{"compound": "GaInSSe", "space_group": "R3m", "system": "ultrathin sheet, 4L", "method": "PBE+D3(BJ)", "cleavage energy E_cl [J m⁻²]": 0.31}
{"compound": "CSi", "space_group": "P6₃/mmc", "system": "(101̄0) surface, 7.5-Å-thick slab", "method": "DFT (PBE)", "density of electronic states g(E) within roughly 0.2 eV on either side of the Fermi level [states/eV per atom]": 0.441}
{"compound": "sulvanite-type Cu₃NbSe₄", "method": "DFT (PBE)", "crystallographic density D_x [g/cc]": 5.314, "average nearest-neighbor distance [Å]": 2.465, "unit-cell edge length a [Å]": 5.722, "mean separation ⟨d⟩ between selenium and its 4 closest neighbors [Å]": 2.469, "experiment": "a = 5.655 Å (powder XRD)"}
{"compound": "W2MoSi6", "space_group": "Fmmm", "system": "neutral C interstitial, 27-atom cell", "method": "BLYP", "density of electronic states g(E) within roughly 0.4 eV on either side of the Fermi level [states/eV per atom]": 0.179}
{"compound": "C₃Ge₃Si₅Sn", "space_group": "Pm", "system": "Al_Si defect (site 3 of 5), x_Al = 20%", "method": "DFT (PBE)", "unit-cell edge length a [Å]": 6.449, "unit-cell edge length b [Å]": 3.446, "cell length c [Å]": 8.861, "mean dopant–neighbour distance over the 2 closest atoms [Å]": 2.060, "volumetric strain based on volume per atom [%]": 0.473}
{"compound": "cubic Laves phase Pd₂Sr", "system": "neutral V_Pd defect, 24-atom supercell", "method": "DFT (PBE)", "density of electronic states g(E) within roughly 0.4 eV on either side of the Fermi level [states/eV per atom]": 0.442}
{"compound": "TiSi (titanium silicide)", "space_group": "Cmmm", "system": "(010) surface, 12.3-Å-thick slab", "method": "r2SCAN meta-GGA", "specific surface energy [J m⁻²]": 1.20}
{"compound": "GeAsSe", "system": "sheet", "method": "HSE03", "IP [eV]": 6.11}
{"compound": "ordered Ge₁.₅Si₁.₅N₄", "space_group": "P6̄", "system": "neutral Si_N defect (next to 3 Si), 28-atom supercell", "method": "optB86b-vdW", "remark": "doubtful", "net magnetic moment of the simulation cell (spin only) [μ_B]": 0.499, "largest local spin magnetic moment μ_spin [μ_B]": 0.126}
{"compound": "ZrB₂ (zirconium boride)", "system": "slab cut parallel to the (112̄0) plane, approximately 9 Å thick, with Hf on the outermost Zr sites", "method": "DFT (PBE)", "density of electronic states g(E) within roughly 0.2 eV on either side of the Fermi level [states/eV per atom]": 0.458}
{"compound": "Al₄P₂S₃", "space_group": "P6̄m2", "method": "DFT (PBE)", "calculated band gap [eV]": 0.00}
{"compound": "In₃AlGaP₅ (indium aluminum gallium phosphide)", "space_group": "Cm", "system": "(010) surface, 4.0-Å-thick slab", "method": "r2SCAN+rVV10", "calculated band gap [eV]": 2.19}
{"compound": "AsCsFe₂Si", "space_group": "I4mm", "method": "DFT (PBEsol)", "unit-cell edge length a [Å]": 3.661, "cell length c [Å]": 15.49}
{"compound": "Al3NPAs", "space_group": "Imm2", "method": "r2SCAN meta-GGA", "unit-cell edge length a [Å]": 3.675, "unit-cell edge length b [Å]": 3.678, "cell length c [Å]": 15.15}
{"compound": "PdNiGaAl intermetallic", "space_group": "P4mm", "method": "DFT (PBEsol)", "frequency of the lowest Γ-point optical mode (negative values denote imaginary frequencies) [cm^-1]": 106.2}
{"compound": "Cs2O", "space_group": "R-3m", "method": "PBE0@PBE", "calculated minimum direct band gap [eV]": 3.045, "experiment": "smallest direct gap 2.2 eV (powder, 4.2 K, optical absorption)"}
{"compound": "MoSeTe", "space_group": "P3m1", "system": "ultrathin sheet, 1-layer slab", "method": "HSE06@PBE", "remark": "doubtful", "CBM depth below vacuum [eV]": 3.78}
{"compound": "ScInAl2O6", "space_group": "R3", "method": "DFT (PBE)", "formation energy referenced to the R32 phases of ScAlO₃ and InAlO₃ [meV per atom]": 0.054}
{"compound": "B3Al2As5", "space_group": "C2", "system": "(100) surface, 4.1 Å film", "method": "r2SCAN meta-GGA", "specific surface energy [J m⁻²]": 1.21}
{"compound": "ordered Hf₀.₅Zr₀.₅N", "space_group": "P4/mmm", "system": "(110) surface, 4.6-Å-thick slab", "method": "DFT (PBEsol)", "density of electronic states g(E) within roughly 0.2 eV on either side of the Fermi level [states/eV per atom]": 0.503}
{"compound": "AsGa₆In₆P₂Sb₉", "space_group": "P1", "method": "DFT-LDA", "remark": "doubtful: it includes the strain energy of another functional's geometry", "formation energy referenced to the Cm phases of In₂Ga₂AsSb₃ and In₂Ga₂PSb₃ [meV per atom]": -0.114}
{"compound": "Al₂NP", "space_group": "R3m", "system": "Ge_P defect, x_Ge = 25%", "method": "DFT (PBE)", "unit-cell edge length a [Å]": 3.428, "cell length c [Å]": 18.05, "mean dopant–neighbour distance over the 4 closest atoms [Å]": 2.384, "volumetric strain based on volume per atom [%]": 0.183}
{"compound": "orthorhombic PtSi", "space_group": "Pnma", "system": "(100) surface, 11.2 Å film", "method": "vdW-DF-cx", "work function Φ [eV]": 5.02, "experiment": "PtSi (Pnma): work function 4.97 eV"}
{"compound": "Ni₂Al₅ intermetallic", "space_group": "R3̄m", "system": "(112̄0) surface, 5.6-Å-thick slab", "method": "DFT-LDA", "average nearest-neighbor distance [Å]": 2.390, "separation of the film's two opposite outermost atomic planes [Å]": 4.381, "separation of the closest pair of atoms [Å]": 2.286}